Computed values

The (010) surface of ordered LiTa0.5Nb0.5O3 (Amm2, orthorhombic) (13.1 Å thick) was studied in HSE06@PBE, where its calculated lowest direct bandgap equals 5.400 eV.

The (110) surface of rocksalt MgO (10.4 Å thick) was studied in rigid-ion Morse (force field), where its surface energy γ equals 2.02 J/m^2. In experiments on MgO (Fm-3m), the mean surface energy is 1 J/m² (298 K, in vacuum).

Within HSE06, Y4P2Se2S (P-42m) (remark: doubtful: it includes the strain energy of another functional's geometry) is found to have a ΔH_mix relative to Y4P2Se3 (P-43m) and Y4P2S3 (P-43m) of -1.056 meV/atom.

Within PBEsol, CsCaBr3 (P6_3/mmc, hexagonal) is found to have a formation energy of -2.11 eV atom⁻¹.

Within PBE, an isolated sheet of Bi2Te3 (R-3m, rhombohedral) (2 layers thick) is found to have an E_vac − E_VBM of 4.97 eV. When Bi2Te3 (R-3m) is measured, the ionisation energy is 5.3 eV (photoemission threshold).

Within r2SCAN+rVV10, the point defect Au_Zn (site 2 of 2) in ordered Mg0.5Zn0.5O (C2/m, monoclinic) (1 of 6 replaced) is found to have a M_tot per cell of 1 Bohr magnetons and a highest spin moment of any atom of 0.467 Bohr magnetons.

Within LDA (VWN), the (111) surface of fluorite-type CoSi2 (Fm-3m) (12.4 Å film) is found to have a density of states at the Fermi level of 0.585 states/eV per atom.

A neutral Cd-on-Sn antisite (site 3 of 5) in CdSn5S6 (Pm) (24-atom cell, from the pure elements) was studied in rVV10, where its defect formation enthalpy ΔH_f equals 0.45 eV.

Within LDA, the (11-20) surface of Ti2AlN MAX phase (4.5 Å thick) is found to have an electron work function of 3.80 eV.

ordered Zr0.5Ti0.5Se1.5Te0.5 (Pm, monoclinic) was studied in PBE+D3(BJ), where its cell length a equals 6.141 Å, its cell parameter along the b axis equals 3.624 Å, its lattice parameter c equals 6.347 Å, its ρ_calc equals 5.920 g/cc, its average nearest-neighbor distance ⟨d_NN⟩ equals 2.618 Å and its cell angle beta (conventional cell) equals 90.10 °.

A sheet of GaSe (P-6m2) (4 layers) was studied in PBEsol+D3(BJ), where its E_vac − E_VBM equals 5.20 eV. Experiment gives GaSe (P-6m2) an ionisation energy of 5.4 eV (ultraviolet photoemission in ultrahigh vacuum).

Within MS2, In substituting for Hg in HgAl2S4 (I41/amd) (1 in 4) is found to have a calculated energy of the lowest unoccupied state relative to the highest occupied state of 0.000 eV.

Within r2SCAN, an isolated sheet of TaW2S6 is found to have a formation energy of -1.01 eV atom⁻¹.

Within rigid-ion Morse (force field), the (100) surface of MgZn5O6 (C2, monoclinic) (14.5 Å thick) is found to have a surface energy γ of 1.28 J/m^2.

Co2PtNi9 (P-3m1, trigonal) was studied in PET-OMat-S (machine-learned potential), where its Voigt–Reuss–Hill shear modulus equals 92.23 GPa, its Hill Young's modulus E_H equals 239.5 GPa, its single-crystal elastic constant C11 equals 347.4 GPa, its single-crystal elastic constant C12 equals 134.8 GPa, its single-crystal elastic constant C13 equals 112.7 GPa and its single-crystal elastic constant C33 equals 366.7 GPa.

Within HSE06, the point defect Ba_Y (site 1 of 2) in ordered YTa0.5Nb0.5O4 (C2, monoclinic) (1 of 4 replaced) is found to have a calculated maximum gap around the Fermi energy of 4.194 eV, a calculated energy of the lowest unoccupied state relative to the highest occupied state of 0.282 eV, a M_tot per cell of 1 Bohr magnetons and a highest spin moment of any atom of 0.311 Bohr magnetons.

The (10-10) surface of RbC8 (P6/mmm, hexagonal) (8.5 Å thick) was studied in PBE (remark: doubtful: it includes the strain energy of another functional's geometry), where its surface energy γ equals 2.63 J/m^2.

Sc4CuAgAl2 (P4/mmm, tetragonal) was studied in LDA (VWN), where its calculated electronic band gap equals 0.00 eV.

Within MACE-MPA-0 (machine-learned potential), the neutral point defect V_Nd in NaCl-type NdS (S-rich environment, 32 atoms per supercell) is found to have a defect formation enthalpy ΔH_f of -2.32 eV.

Within MS2, ordered Sc0.5In0.5N (Cm, monoclinic) (remark: doubtful: it includes the strain energy of another functional's geometry) is found to have a formation energy of -0.91 eV atom⁻¹.

Within PBE+D3(BJ), the neutral point defect V_Se in zincblende ZnSe (Zn-rich environment, 32 atoms per supercell) (remark: doubtful: it includes the strain energy of another functional's geometry) is found to have a defect formation enthalpy ΔH_f of 2.65 eV.

The (11-20) surface of ordered Ta0.5Nb0.5N (P-6m2, hexagonal) (5.9 Å thick) was studied in r2SCAN+SOC, where its average DOS within approximately ±0.2 eV of the Fermi level equals 0.518 states/eV per atom.

Within rev-vdW-DF2, the point defect Zr_Hf (next to 2 C and 4 N) in Hf4CN3 (Cmmm, orthorhombic) (doped with 25% zirconium) is found to have an average DOS within approximately ±0.4 eV of the Fermi level of 0.262 states/eV per atom.

Hf3ZrCN3 (I4mm) was studied in PBE, where its cell length a equals 4.576 Å and its lattice parameter c equals 9.178 Å.